Calculated properties

When HgCr2S4 (Fd-3m) is measured, the density is 5.32 g/cm³ (spinel). Calculations on HgCr$_2$S$_4$ (Fd$\bar{3}$m) with r2SCAN meta-GGA yield a theoretical density of 5.27 g/cm³, a formation energy with respect to competing phases of -39 meV/atom and an atomisation energy per atom of 3.60 eV per atom. With r2SCAN with spin-orbit coupling, we obtain for CsIO$_3$ (R3m) a r²SCAN spin-splitting energy ΔE at the VBM of 22 meV, a Rashba parameter at the VBM (r2SCAN) of 0.25 eV Å, a fraction of the valence-band-edge spin texture along a single axis (r2SCAN) of 50 %, an overall single-axis fraction of the VBM spin texture (r2SCAN) of 50 % and a CBM spin splitting (r2SCAN) of 57 meV. In experiments on Pd2MnGe (Fm-3m), the saturation moment per atom is 0.8 μB (L21, spontaneous magnetisation at 4.2 or 5 K). With DFT (PBE), we obtain for L21 Pd$_2$MnGe a max. atomic moment of 3.86 μ_B, a μ_0M_s of 0.81 T, an absolute value of the spin polarization at E$_F$ of 1 % and an energetic preference for ferromagnetism over the lowest-lying alternative ordering of 13 meV per magnetic atom. Experiment gives AgInS2 (I-42d) a band gap of 1.87 eV (tetragonal chalcopyrite) and a density of 5 g/cm³ (chalcopyrite, X-ray). Calculations on chalcopyrite AgInS$_2$ (I$\bar{4}$2d) with HSEsol yield a computed min. direct gap of 1.40 eV, a theoretical density of 4.99 g/cm³ and a formation energy with respect to competing phases of -49 meV/atom. With r2SCAN meta-GGA, we obtain for NpWB$_4$ (Pbam) a theoretical density of 11.94 g/cm³, a formation energy with respect to competing phases of -18 meV/atom, an atomisation energy per atom of 6.73 eV per atom and a DOS(E$_F$) of 0.24 per eV per atom. Calculations on YCuTeS (P2$_1$/c) with HSE06 hybrid DFT yield a computed min. direct gap of 1.14 eV. Calculations on Na$_2$ZnH$_4$ (I$\bar{4}$) with r2SCAN meta-GGA yield a theoretical density of 1.76 g/cm³, a formation energy with respect to competing phases of 66 meV/atom and an atomisation energy per atom of 2.02 eV per atom. In experiments on K3As (hexagonal, P63/mmc), the density is 2.14 g/cm³ (calculated density). With HSE06 hybrid DFT, we obtain for K$_3$As (P6/mmm) a computed min. direct gap of 0.24 eV and a theoretical density of 1.59 g/cm³. Calculations on TaTl3Po4 (I-43m) with HSE06 with spin-orbit coupling yield a computed bandgap of 0.9 eV. With r2SCAN+U+rVV10, we obtain for Li$_2$VCl$_4$ (Imma) a ΔH$_f$ of -1.9 eV per atom. Calculations on Ti$_2$OsPt (I4/mmm) with DFT (PBE) yield a computed bandgap of 0.0 eV. Experiment gives YOF (R-3m) a formation enthalpy of -1235 kJ/mol (powder, 298 K, oxide melt drop solution calorimetry). Calculations on trigonal YOF with DFT (PBE) yield a ΔH$_f$ of -3.9 eV per atom. Experiment gives HgF2 (Fm-3m) a cohesive energy of 2.25 eV per atom (heats of formation). With r2SCAN meta-GGA, we obtain for HgF$_2$ (P$\bar{6}$m2) a theoretical density of 8.54 g/cm³, a formation energy with respect to competing phases of 140 meV/atom, an atomisation energy per atom of 2.21 eV per atom and a DOS(E$_F$) of 0.21 per eV per atom. Calculations on OsV2O6 (P42/mnm) with r2SCAN+U yield a ΔH$_f$ of -2.0 eV per atom. Measurements on BiMnO3 (perovskite) find a density of 8.43 g/cm³ (from unit-cell volume). With r2SCAN meta-GGA, we obtain for BiMnO3 (R3c) a theoretical density of 8.44 g/cm³, a formation energy with respect to competing phases of 36 meV/atom, an atomisation energy per atom of 4.48 eV per atom and a DOS(E$_F$) of 0.13 per eV per atom. Calculations on (H$_2$S)(Br$_2$) (Imm2) with r2SCAN+rVV10 yield a theoretical density of 3.11 g/cm³, a formation energy with respect to competing phases of 73 meV/atom and an atomisation energy per atom of 2.28 eV per atom. Calculations on elpasolite K$_2$NaAlH$_6$ with G0W0 with the Bethe-Salpeter equation (from r2SCAN) (remark: estimated for the indirect exciton, with the direct one at 4.98 eV) yield a computed E$_g$^opt (G0W0+BSE) of 4.56 eV. Calculations on MnTiI$_4$ (P2/m) with r2SCAN+U+rVV10 (remark: the magnetic order is undecided) yield a total magnetic moment per atom of 0.0 Bohr magnetons per atom. Calculations on Pt$_6$ZnPb (Fm$\bar{3}$m) with a learned potential, which relaxed it where DFT didn't yield a volume of the structure optimised with an ML potential alone of 15.55 Å³ per atom, a formation energy (MLIP relaxation, no DFT) of -0.204 eV per atom and a ML-potential energy above competing phases at the potential's own optimised structure of 39 meV/atom. Calculations on Tl$_4$BiO$_2$F$_3$ (P4/nmm) with r2SCAN+rVV10 yield a ΔH$_f$ of -1.5 eV per atom. With r2SCAN+rVV10, we obtain for Th3Sb4 (I-43d) a total magnetic moment per atom of 0.0 Bohr magnetons per atom. With r2SCAN+rVV10, we obtain for La(CN$_2$)F (Cmcm) a total magnetic moment per atom of 0.0 Bohr magnetons per atom. With HSE06 hybrid DFT, we obtain for OsPTe (P21/c) a computed bandgap of 1.6 eV. Calculations on MgPt(OH)$_6$ (R3) with r2SCAN+D3 yield a volume of 8 Å³ per atom. With r2SCAN+rVV10, we obtain for KCr3As3 (P21/m) a total magnetic moment per atom of 0.3 Bohr magnetons per atom. Calculations on FeB$_2$O$_3$F$_2$ (Cm) with r2SCAN+U yield a total magnetic moment per atom of 0.0 Bohr magnetons per atom. Calculations on RbMnF4 (P21/c) with HSE06 hybrid DFT yield a computed bandgap of 3.8 eV. Calculations on NaTbS$_2$ (R$\bar{3}$m) (permittivity: PBEsol) with an optimally tuned hybrid with PBEsol's permittivity (remark: 4f levels left out) yield a computed bandgap of 3.6 eV. Calculations on Hg2PtI6 (P-1) with r2SCAN+rVV10 yield a ΔH$_f$ of -0.2 eV per atom. With r2SCAN+D4, we obtain for (N$_2$)(S$_8$)$_2$(NS$_4$Cl)(AsCl$_3$) (P1) a computed min. direct gap of 1.77 eV. Calculations on LaCo$_2$Ni$_2$B$_4$ (P$\bar{4}$) with DFT (PBE) yield a total magnetic moment per atom of 0.0 Bohr magnetons per atom. Calculations on Lu$_2$BiOF$_7$ (P1) with HSE06 hybrid DFT yield a volume of 13 Å³ per atom.